At the r2SCAN meta-GGA level, trigonal Ga2CuAu2La (P-3m1, #164) (at the lattice parameters of LaAu2AgGa2) shows a calculated band gap Eg of 0.0 eV.

At the DFT (PBEsol) level, Ca3MgZn2N2P2 (Pm) shows a conduction-band effective mass of 0.70 m0.

At the DFT (PBEsol) level, orthorhombic Zn3SSeTe (Imm2, #44) (-3% uniaxial deformation along [010]) shows a conduction-band effective mass of 0.11 m0.

According to r2SCAN0, orthorhombic lithium oxide (Pnma, #62) (+0.75% uniaxial deformation along [001]) has a calculated direct gap Eg,dir of 8.853 eV.

At the HSE06 hybrid DFT level, tetragonal RhRb5TeO2 (P4/mmm, #123) shows a calculated band gap Eg of 2.5 eV.

At the mBEEF level, ZnHg2SSe2 (Cmc21) shows a calculated band gap Eg of 0.3 eV.

At the DFT-LDA level, rhombohedral Zn2STe (R3m, #160) shows a calculated direct gap Eg,dir of 0.169 eV.

According to OFR2, rhombohedral Hg4Se3Te (R3m, #160) (biaxially strained by +1% in the (0001) plane) has an energy difference ΔE with respect to the unstrained lattice of 1.427 meV per atom and a mean in-plane normal stress in the tension-positive convention of 0.764 GPa.

According to DFT (PBEsol), In3Al2P3As2 (R3m) (-2.4% biaxial strain in the (0001) plane) has a conduction-band effective mass of 0.07 m0.

At the optPBE-vdW level, monoclinic Ge4Se3Te (Pm, #6) (remark: doubtful) shows a conduction-band effective mass of 0.31 m0.

According to CHGNet 0.3.0+D3(BJ) (machine-learned potential), bismuthinite (bismuth sulfide) has an average volume per atom of 23 Å³ per atom. In the lab, it shows a volume of 25.35 Å³/atom (diffraction).

According to HSE06 hybrid DFT, trigonal Nb3KRb2O9 (P3m1, #156) (at 6 gigapascals) has a volume change of -4.877 %.

According to HSE06 hybrid DFT, Cs2NaVI6 (P-3m1) has a magnetization M of 0.2 μ_B/atom.

At the rVV10 level, triclinic C10H10F2CdN6O2 (P-1, #2) shows a bulk modulus B0 of 22 GPa.

At the DFT (PBEsol) level, orthorhombic SnGa2MgN4 (Pmm2, #25) shows a min. optical phonon freq. at Γ (imag. as negative) of 127.2 cm^-1.

According to HSEsol, triclinic Os2Sb2TeS (P-1, #2) has a calculated band gap Eg of 1.2 eV.

At the DFT-LDA level, monoclinic C26H8F4N4S2 (P21/c, #14) (at 1 gigapascals) (remark: doubtful: the gap is so narrow that the bands may be inverted) shows a conduction-band effective mass of 1.91 m0.

According to GLLB-SC, orthorhombic MgPbF4 (Cmcm, #63) has a calculated band gap Eg of 8.4 eV.

According to vdW-DF-C09, α-aluminum hydride (at 10 gigapascals) has a reciprocal of the direction-averaged inverse hole effective mass of 0.743 m0.

At the optPBE-vdW level, hexagonal AlPtNb (P-62m, #189) (at the lattice parameters of NbPtIn) shows a N(E) within ~0.2 eV of EF of 0.825 states/eV per atom.

According to N12, trigonal YGeTaO6 (P312, #149) has a min. optical phonon freq. at Γ (imag. as negative) of 89.77 cm^-1, an energy at which optical absorption first reaches 10 per micrometre of 4.254 eV, a reflectance at 589 nm of 13.94 %, a n(589 nm) of 2.192, a k at 589 nm of 0.000 and a n(193 nm) of 2.113.

At the M06-2X level, monoclinic NiPt2Ti2ZrGe3 (Cm, #8) shows a calculated band gap Eg of 2.8 eV.

According to DFT (PBEsol), tetragonal Ir2FeMo (P4/mmm, #123) has a bulk modulus B0 of 346 GPa.

According to DFT (PBEsol), orthorhombic Mn3RuLa4 (Pmm2, #25) has a N(E) within ~0.2 eV of EF of 1.128 states/eV per atom, a spin polarization near the Fermi level of -8.98 % and a highest spin magnetic moment among all atomic sites of 2.926 μ_B.

At the r2SCAN meta-GGA level, infinite-layer CuSrO2 (P4/mmm, #123) (-1.5% uniaxial deformation along [001]) shows a unit-cell edge length a of 3.914 angstrom, a c-axis length of 3.397 angstrom, a density of 5.846 g/cm3, an average nearest-neighbour interatomic distance of 2.115 angstrom, a minimum first-shell distance around O of 1.957 angstrom and a distance from oxygen to the furthest atom in its first coordination sphere of 1.957 angstrom. In experiments on CuSrO2 (P4/mmm), a = 3.925 Å (synthesised at high pressure and temperature). In experiments on unstrained CuSrO2 (Cmcm), the density is 5.32 g/cm³ (single crystal, X-ray density).

According to r2SCAN meta-GGA, trigonal Al3Ga3As2Sb4 (P3m1, #156) (biaxially strained by -1.6% in the (10-10) plane) has an average volume per atom of 27 Å³ per atom.

According to DFT (PBEsol), orthorhombic CaN6 (Fddd, #70) (biaxially strained by -2.4% in the (100) plane) has an energy difference ΔE with respect to the unstrained lattice of 4.269 meV per atom and a mean in-plane normal stress in the tension-positive convention of -2.057 GPa.

At the HSE06 hybrid DFT level, tetragonal BiCuAu2 (P4/mmm, #123) shows a calculated band gap Eg of 0.0 eV.

According to DFT (PBEsol), tetragonal Fe2NaSb2 (I4/mmm, #139) (-0.8% uniaxial deformation along [100]) has a c-axis length of 17.04 angstrom, a density of 6.130 g/cm3, an average nearest-neighbour interatomic distance of 2.696 angstrom, a minimum first-shell distance around Fe of 2.452 angstrom, a distance from iron to the furthest atom in its first coordination sphere of 2.603 angstrom and a mean lateral strain ε_lat of 0.372 %.

According to r2SCAN+D3(BJ), monoclinic ZrHfI4Cl2 (C2, #5) (biaxially strained by +1% in the (001) plane) (remark: doubtful) has an energy at which optical absorption first reaches 10 per micrometre of 0.566 eV.

According to DFT (PBEsol), hexagonal Ag2BaGe3 (P6/mmm, #191) has a formation energy per atom of -0.2 eV/atom.

According to DFT (PBEsol), trigonal VInCsCl6 (P312, #149) (90° magnetic spiral) has a magnetization M of 0.0 μ_B/atom.